Computed values

Q: What does r2SCAN+rVV10 give for LaBiTe3 [C2/m]?
A: The calculated density is 6.94 g/cm³, the energy relative to competing phases is 102 meV/atom and the cohesive energy Ec is 3.83 eV atom⁻¹.

Task: estimate the HSE result for Sr3BiO3I3 [R-3].
Answer: computed Eg (direct) 5.15 eV

Task: estimate the r²SCAN result for HgAu2Se2 [Cmce] (species: O2, start: crystal).
Answer: energy released on O2 uptake 2.08 eV per molecule and gravimetric O2 uptake in the first step 3.5 %

Task: estimate the r²SCAN result for ScRe [P4/nmm] (spin-restricted).
Answer: calculated density 9.89 g/cm³, cohesive energy Ec 5.94 eV atom⁻¹ and total DOS at the Fermi energy 0.55 per eV per atom

Measurements on BaSi (Cmcm) find a formation enthalpy of -100 kJ/mol (give or take 0.03, by Knudsen effusion).
Q: What does r²SCAN give for barium monosilicide (BaSi) [Cmcm]?
A: The formation energy is -0.53 eV atom⁻¹.

Q: What does r²SCAN give for FeNiAs4 [P2/m]?
A: The largest local moment is 0.98 Bohr magnetons, the magnetisation μ0M is 0.00 T, the magnitude of the spin polarisation P at the Fermi energy is 0.0 % and the ferromagnetic stabilization energy relative to the lowest competing magnetic order is -6 meV per magnetic atom.

Q: What does r²SCAN give for Pd5InP [P4/mmm]?
A: The computed bandgap energy is 0.00 eV.

Q: What does r2SCAN+D4 give for (C4H8S2)(Br2) [P-1]?
A: The calculated density is 2.28 g/cm³ and the energy relative to competing phases is 68 meV/atom.

Task: estimate the GGA-PBE result for Sr2CoSbO6 [C2/m].
Answer: formation energy -1.90 eV atom⁻¹

Task: estimate the r²SCAN result for CsCdP [P-6m2].
Answer: net magnetization 0.00 Bohr magnetons per atom

Task: estimate the r²SCAN result for Ni2ZnAl [P-3m1].
Answer: shear modulus G 55 GPa and modulus of elasticity in tension 150 GPa

Task: estimate the r²SCAN result for Hf4CoP [Fdd2].
Answer: calculated density 12.51 g/cm³, energy relative to competing phases 68 meV/atom, cohesive energy Ec 6.24 eV atom⁻¹ and total DOS at the Fermi energy 0.96 per eV per atom

Experimentally, GdAu2In (Fm-3m) has a volume of 20.89 Å³/atom (diffraction).
Q: What does GGA-PBE give for L21 GdAu2In?
A: The mean atomic volume is 22.0 A^3/atom.

Q: What does r²SCAN give for CuMg2O2Cl2 [I4/mmm]?
A: The calculated density is 3.27 g/cm³, the energy relative to competing phases is 374 meV/atom and the cohesive energy Ec is 3.87 eV atom⁻¹.

Q: What does r2SCAN+rVV10 give for NpO2(CO3) [Imm2]?
A: The mean atomic volume is 13.2 A^3/atom.

Task: estimate the r²SCAN result for BaCdSb2 [I4/mmm].
Answer: mean atomic volume 32.5 A^3/atom

When KNaTe (Pnma) is measured, the volume is 33.78 Å³/atom (diffraction).
Q: What does r2SCAN+rVV10 give for KNaTe [Pnma]?
A: The mean atomic volume is 33.2 A^3/atom.

Task: estimate the r²SCAN result for YGa [Pnma].
Answer: largest local moment 0.09 Bohr magnetons, magnetisation μ0M 0.06 T, magnitude of the spin polarisation P at the Fermi energy 38 % and ferromagnetic stabilization energy relative to the lowest competing magnetic order 10 meV per magnetic atom

Task: estimate the GW (G0W0@r2SCAN) result for CsAgC2 [P4/mmm].
Answer: computed bandgap energy 4.42 eV

Q: What does r2SCAN+U give for cobalt(II) chromate (CoCrO4) [I-4]?
A: The largest local moment is 2.46 Bohr magnetons, the magnetisation μ0M is 0.00 T and the ferromagnetic stabilization energy relative to the lowest competing magnetic order is -8.5 meV per magnetic atom.

Experiment gives NaHF2 (R-3m) a formation enthalpy of -920.5 kJ/mol (298.15 K, evaluated thermochemical table).
Task: estimate the HSE result for sodium hydrogen difluoride (NaHF2) [R-3m].
Answer: formation energy -2.33 eV atom⁻¹

Task: estimate the r²SCAN result for ThCoNi4 [Cmmm].
Answer: largest local moment 1.66 Bohr magnetons, magnetisation μ0M 0.35 T, magnitude of the spin polarisation P at the Fermi energy 45 % and ferromagnetic stabilization energy relative to the lowest competing magnetic order 25 meV per magnetic atom

Q: What does r2SCAN+rVV10 give for Gd2Mg3Au5 [R-3m]?
A: The computed bandgap energy is 0.00 eV.

Task: estimate the r²SCAN result for FeSb2O6 [P42/mnm].
Answer: calculated density 6.36 g/cm³, energy relative to competing phases 16 meV/atom, cohesive energy Ec 4.53 eV atom⁻¹ and total DOS at the Fermi energy 0.18 per eV per atom

Q: What does HSE give for trisodium borate (Na3BO3) [P-1]?
A: The computed bandgap energy is 4.85 eV.

Measurements on CsAlCl4 (Pnma) find a volume of 32.35 Å³/atom (diffraction).
Task: estimate the r2SCAN+rVV10 result for cesium aluminum chloride (CsAlCl4) [I4/mcm].
Answer: mean atomic volume 33.5 A^3/atom

Task: estimate the r²SCAN result for Mg4MoO3N2 [P63/mmc].
Answer: calculated density 4.76 g/cm³, energy relative to competing phases 4 meV/atom and cohesive energy Ec 5.26 eV atom⁻¹

Q: What does r²SCAN give for LaAsP4 [P-1]?
A: The calculated density is 4.21 g/cm³, the energy relative to competing phases is 7 meV/atom and the cohesive energy Ec is 4.06 eV atom⁻¹.

Task: estimate the r²SCAN result for lithium cesium sulfate (CsLiSO4) [F-43m].
Answer: ion-clamped dielectric constant (r²SCAN) 2.27

Q: What does r²SCAN give for CaPuF5 [P4/mmm]?
A: The mean atomic volume is 12.4 A^3/atom.

Q: What does r²SCAN give for NaAlGe [P4/nmm]?
A: The calculated density is 3.22 g/cm³, the energy relative to competing phases is -120 meV/atom, the cohesive energy Ec is 3.11 eV atom⁻¹ and the total DOS at the Fermi energy is 0.10 per eV per atom.

Task: estimate the GW (G0W0@r2SCAN) result for LiSrH3 [P-3m1].
Answer: computed bandgap energy 4.18 eV